Formula & Symmetry & Case & Functional & Result & experiment \\
\hline
layered hexagonal MgMoN$_{2}$ & - & (0001)-plane biaxial strain: +2%, cell clamped out of plane & DFT (PBEsol) & strain-induced change in total energy 16.30 meV/atom; half-trace of the in-plane stress tensor (compression negative) 13.36 GPa & - \\
GaAl$_{2}$N$_{3}$ & I4/mmm, tetragonal & -2.25% isotropic strain within the (100) plane & DFT (PBEsol) & cell volume per atom 8.4 Å³ per atom & - \\
wurtzite ZnO & P63mc & at 6 GPa & PET-MAD-S 1.6 (machine-learned potential) & cell volume per atom 11.4 Å³ per atom & ZnO (P63mc) at ambient pressure: volume 11.90 Å³/atom (293 K, diffraction) \\
3C-SiC & F-43m & - & DFT (PBEsol) & E$_{form}$ -0.27 eV per atom & formation enthalpy -62.7 kJ/mol (3C, 298 K) \\
CsCl-type ruthenium monoaluminide & - & +2.4% isotropic strain within the (001) plane & optB88-vdW & resistivity–mean free path product in the basal plane 6.077 10⁻¹⁶ Ω m²; ρλ along the c-axis 5.352 10⁻¹⁶ Ω m²; half-trace of the in-plane stress tensor (compression negative) 7.116 GPa & - \\
lead(II) titanate & P4mm, tetragonal & P = 8 GPa & DFT (PBE) & hole effective mass (harmonic mean over directions) 0.452 mₑ & - \\
NiCu$_{3}$ & P$\bar{6}$m2, hexagonal & - & PET-OMat-S (machine-learned potential) & cell volume per atom 11.5 Å³ per atom & - \\
TlBiS2 & R-3m & - & PET-OMAD-S (machine-learned potential) & elastic constant C$_{44}$ 28.97 GPa; ν (Hill average) 0.284; polycrystalline P-wave velocity 3.076 km/s; aggregate shear-wave velocity V$_{S}$ 1.691 km/s; elastic Debye temperature θ$_{D}$ 189.3 K & - \\
fluorite-type PtGa$_{2}$ & Fm$\bar{3}$m, cubic & - & r2SCAN meta-GGA & cell volume per atom 17.4 Å³ per atom & volume 17.21 Å³/atom (diffraction) \\
TiWGe & R3m, rhombohedral & - & r2SCAN meta-GGA & density of states within about 0.2 eV of the Fermi energy 0.853 states/eV per atom; Fermi velocity averaged over the Fermi surface 3.259 10⁵ m/s & - \\
Cr$_{3}$Ga & Pm$\bar{3}$n, cubic & - & DFT-LDA & cell volume per atom 11.3 Å³ per atom & volume 12.58 Å³/atom (diffraction) \\
InGa$_{2}$P$_{3}$ & I$\bar{4}$m2, tetragonal & lattice fixed to that of InGa$_{2}$As$_{3}$ & SCAN & calculated minimum direct band gap 0.813 eV & - \\
Zr$_{2}$Ag & I4/mmm, tetragonal & +0.75% isotropic strain within the (001) plane & AM05 & density of states within about 0.2 eV of the Fermi energy 0.592 states/eV per atom; Fermi velocity averaged over the Fermi surface 4.174 10⁵ m/s; strain-induced change in total energy 0.434 meV/atom; half-trace of the in-plane stress tensor (compression negative) 0.600 GPa & - \\
rock-salt magnesium monosulfide & - & - & SevenNet-0 (machine-learned potential) & cell volume per atom 17.8 Å³ per atom & volume 17.61 Å³/atom (diffraction) \\
alpha-Sn & Fd-3m & - & DFT (PBEsol) & bulk modulus B$_{0}$ 42 GPa & bulk modulus 42.5 GPa (semiconducting form) \\
CsCl-type ScRu & - & - & DFT (PBEsol) & cell volume per atom 15.9 Å³ per atom & volume 16.43 Å³/atom (diffraction) \\
zinc-blende GaAs & F-43m & +1.2% biaxial strain in the (001) plane & DFT (PBEsol) & calculated bandgap 0.23 eV & unstrained GaAs (zincblende, F-43m): band gap 1.43 eV \\
hexagonal diyttrium dioxide sulfide & - & - & PET-OMat-S+D3(BJ) (machine-learned potential) & direction-averaged lattice contribution to the thermal conductivity at 300 K 15.25 W/m·K; in-plane (⊥ c) lattice thermal conductivity at 300 K 17.17 W/m·K; c-axis lattice thermal conductivity at 300 K 11.39 W/m·K; mean κ$_{lat}$ of the monoisotopic crystal at T = 300 K 15.30 W/m·K & - \\
rock-salt SrS & Fm-3m & +4.5% shear strain between [001] and [110] & GLLB-SC & hole effective mass (harmonic mean over directions) 0.679 mₑ & - \\
InAlPSb & P3m1, trigonal & - & DFT (PBE) & cell volume per atom 27.9 Å³ per atom & - \\
zinc-blende beryllium monosulfide & - & P = 9 GPa & WC & hole effective mass (harmonic mean over directions) 0.437 mₑ & - \\
ZrTaC2 & P4/mmm & - & PET-OMat-S (machine-learned potential) & shear modulus (VRH average) 186.8 GPa; E$_{Hill}$ 454.1 GPa; elastic constant C$_{11}$ 498.0 GPa; elastic constant C$_{12}$ 180.0 GPa; elastic constant C$_{13}$ 114.7 GPa; elastic constant C$_{33}$ 581.6 GPa & - \\
rock-salt strontium monoselenide & - & - & optB86b-vdW & hole effective mass (harmonic mean over directions) 0.420 mₑ & - \\
rock-salt BaSe & Fm-3m & at 6 GPa & DFT-LDA & electron effective mass 0.34 mₑ & - \\
zinc monoselenide & - & P = 1 GPa & GW (G0W0 from PBE) & calculated minimum direct band gap 2.193 eV & ZnSe (F-43m) at ambient pressure: band gap 2.6 eV (300 K) \\
SrZn$_{2}$N$_{2}$ & P$\bar{3}$m1, trigonal & - & DFT (PBEsol) & cell volume per atom 13.3 Å³ per atom & - \\
KTaO3 & Pm-3m & - & PET-OMAD-S (machine-learned potential) & bulk modulus B$_{0}$ 193 GPa & bulk modulus 235 GPa (cubic perovskite, adiabatic) \\
GaBNP & P3m1, trigonal & - & DFT-LDA & E$_{form}$ -0.54 eV per atom & - \\
NbZn$_{2}$ & Fd$\bar{3}$m, cubic & lattice fixed to that of ZrZn$_{2}$ & DFT (PBEsol) & mean nearest-neighbour distance 2.721 Å; average Nb-site bond length (16 nearest neighbors) 3.051 Å & - \\
TiP-type zirconium monoarsenide & - & +1.2% isotropic strain within the (0001) plane & DFT (PBE) & density of states within about 0.2 eV of the Fermi energy 0.321 states/eV per atom & - \\
titanium trialuminide & P4/mmm, tetragonal & lattice fixed to that of CoAl$_{3}$ & WC & calculated bandgap 0.00 eV & unstrained TiAl3 (phase not stated): band gap 0 eV (metallic, no gap) \\
IrO2 & P42/mnm & -1.5% biaxial strain in the (100) plane & optB88-vdW & calculated bandgap 0.00 eV & unstrained IrO2 (rutile, P42/mnm): band gap 0 eV (metallic, no gap) \\